As4BrPrSr2Y2 [R-3m], temperature: 300, mass of: Y, mass: 167.0 by Boltzmann equation in r2SCAN+rVV10, with Y's mass set to 167 => coherence fraction κ_C/(κ_P + κ_C) at room temperature from r2SCAN BTE calculations with one element's mass modified 2.90 %, four-phonon contribution to the total scattering rate of heat-carrying phonons at room temperature with one element's mass modified (BTE, r2SCAN) 12.6 %, phonon mean free path at 50% cumulative lattice thermal conductivity at room temperature (BTE, r2SCAN, one element's mass changed) 23.1 nm, BTE-calculated LTC along the a axis at room temperature using r2SCAN with one element assigned a different mass 5.05 W/(m K), r2SCAN lattice thermal conductivity κ_lat in the b direction at room temperature from the Boltzmann transport equation with one element's mass altered 5.05 W/(m K), lattice thermal conductivity along the c axis at room temperature (BTE, r2SCAN, one element's mass modified) 1.97 W/(m K)
stibiocolumbite (NbO4Sb) by r2SCAN+rVV10 => pressure dependence of the mean index of refraction d⟨n⟩/dP 13.49 10⁻³ per GPa, maximum stress-optic coefficient 14.4 per TPa, maximum M_2 (longitudinal acoustic mode) 20.08 10⁻¹⁵ s³/kg, maximum n⁷p²/(ρv) for Brillouin scattering 1072.6 10⁻⁹ m² s/kg
AlBaGe(11-22) surface [P-6m2] by DFT (r2SCAN) => γ_surf 0.68 J m⁻²
Cd2SeS [I-42d], temperature: 300, grain: 50 by DFT (r2SCAN) => κ_ph ∥ c (300 K, BTE, r2SCAN) 7.97 W/(m K), bulk-normalised phonon thermal conductivity κ_ph/κ_ph,bulk at grain size d = 50 nm and T = 300 K (r2SCAN) 29 %
CsNaY3(O2)F9 [Ama2] by r2SCAN+rVV10 => ΔH_f -3.80 eV per atom
GeInSn3Te5 [Cm] by r2SCAN+rVV10 => total magnetic moment per atom 0.00 μB/atom
Na2S3 [Pnma] by DFT (r2SCAN) => electronic dielectric permittivity ε_el (r2SCAN meta-GGA) 4.44
Al6La4O24SiSr4W [Cmmm] by hybrid DFT (HSE06) => frequency of the highest optical mode at Γ calculated with the HSE06 hybrid functional, neglecting LO–TO splitting 940 cm-1
AsO4P [R3] by r2SCAN+rVV10 => total magnetic moment per atom 0.00 μB/atom
MnO5Ti2 [Cmcm] by r2SCAN+U => total magnetic moment per atom 0.00 μB/atom
S5Sc2Zr [C2/m] by a learned potential, at 300 K with vibrations, on a structure that the potential relaxed and DFT didn't => MLIP atomic volume at room temperature with phonon contributions 21.83 Å³/atom
As3In5P2 [C2] by r2SCAN+rVV10 => total magnetic moment per atom 0.00 μB/atom
N8OV9 [P-6m2] by DFT (r2SCAN) => total magnetic moment per atom 0.00 μB/atom
As3CuK3LiSi [P2_1/m] by r2SCAN+rVV10 => mass density 3.23 g/cm³, decomposition energy (negative if stable) 27 meV atom⁻¹, cohesive energy 3.03 eV per atom
MgAl2SiN4 [Cmc21] by r2SCAN, harmonic => highest phonon frequency calculated with r2SCAN 973 cm-1, wavenumber of the lowest-lying phonon that doubles the primitive unit cell at the r2SCAN level (negative for an unstable mode) 134 cm-1, r2SCAN ratio of the top to the bottom of the first phonon gap (1 if gapless) 1
BeSiS3 [I-42d], temperature: 300 by r2SCAN+rVV10 => LTC in the direction of easiest heat flow at room temperature from the phonon Boltzmann equation at the r2SCAN level 19.25 W/(m K), average LTC at room temperature excluding isotope scattering, from r2SCAN Boltzmann transport calculations 19.66 W/(m K), τ_4ph⁻¹/τ_tot⁻¹ for heat-carrying modes (r2SCAN-BTE, T = 300 K) 5.1 %, thermal-conductivity-weighted median phonon mean free path at room temperature from r2SCAN BTE calculations 101.9 nm, κ_L along a at room temperature (BTE, r2SCAN) 19.25 W/(m K), κ_ph(300 K) parallel to b from the Peierls–Boltzmann equation at the r²SCAN level 19.25 W/(m K)
AuCuSc [Cmcm] by DFT (r2SCAN) => intrinsic resistivity at 300 K 15.4 μΩ·cm
AgAsP2Si2 [Imm2] by DFT (r2SCAN) => calculated energy gap 0.00 eV
NiAlBO4 [Pnma] by r2SCAN+U => B_0 202 GPa
CsCl-type CsF [Pm-3m] by r2SCAN+rVV10 => mean atomic volume 23.3 Å³/atom [measured: CsF (Fm-3m): volume 27.11 Å³/atom (diffraction)]
CaNaO6TaTi [Pc] by hybrid DFT (HSE06) => calculated energy gap 4.09 eV
Al3B8 [Fmmm], spin-orbit: if heavy by r2SCAN with the coupling to phonons => Sommerfeld coefficient γ (r2SCAN, SOC-corrected where applicable) 6.50 mJ/(mol K²)
BaPd4Sb4 [I4/m] by DFT (r2SCAN) => mean atomic volume 22.7 Å³/atom
(SF3)(BF4) [P23], (211) surface by r2SCAN+rVV10 => γ_surf 0.09 J m⁻²
B3FN2O [Pnma] by hybrid DFT (HSE06) => calculated lowest direct bandgap 6.35 eV
RaPrCuS3 [Pnma] by r2SCAN+rVV10 => B_0 67 GPa
Br8I6Zr7 [R3], temperature: 900, bands: hse06, carriers: holes, doping: 19 by AMSET without the carriers' screening of phonons (r2SCAN's bands fitted to HSE06's, with spin-orbit coupling) => Seebeck coefficient calculated with AMSET at 900 K and a hole concentration of 10¹⁹ cm⁻³ 440 μV K⁻¹, AMSET power factor S²σ at optimal hole doping at 900 K 29.6 μW/(cm K²), (S²σ)_max for hole doping along the highest-PF axis (AMSET, T = 900 K) 43.9 μW/(cm K²), thermoelectric power factor (PF) anisotropy ratio, best/worst axis, with hole doping optimized for the best axis (AMSET, T = 900 K) 41.8, peak p-type ZT at 900 K with an assumed lattice thermal conductivity 1.94
B2 AlIr, spin-orbit: if heavy by the Boltzmann equation for a metal (on r2SCAN's electron-phonon coupling, with PBEsol's spin-orbit correction) => r2SCAN electron-phonon resistivity at room temperature, SOC-corrected where applicable 4.50 μΩ·cm, ρ_ph(300 K) along the best-conducting direction (r2SCAN, SOC-corrected where applicable) 4.50 μΩ·cm, ratio of worst-direction to best-direction resistivity in r2SCAN, after any SOC correction 1.00, electronic mean free path ℓ at room temperature from r²SCAN, with any spin–orbit coupling correction included 95.0 nm, electron Drude lifetime τ_D at room temperature from r2SCAN, with spin–orbit correction if any 68.9 fs, r2SCAN resistivity of a square wire of width 8 nm at room temperature, including any spin-orbit correction 42.1 μΩ·cm
YAgO2 [P21/c] by DFT (r2SCAN) => calculated energy gap 1.06 eV
La2MoO6 [I4_1/acd] by perturbation theory (r2SCAN) => electronic dielectric constant supplied to AMSET 4.2
Bi3In [P4/nmm] by r2SCAN, intrinsic part, bands filled at 300 K => SHC for spin along the spin-current direction (r2SCAN) 134 ħ/e S/cm, σ_SH (r2SCAN) 366 ħ/e S/cm
Hf2O3 [P-4m2] by phonons alone in r2SCAN, at 300 K => r2SCAN electron mean free path at room temperature 4.1 nm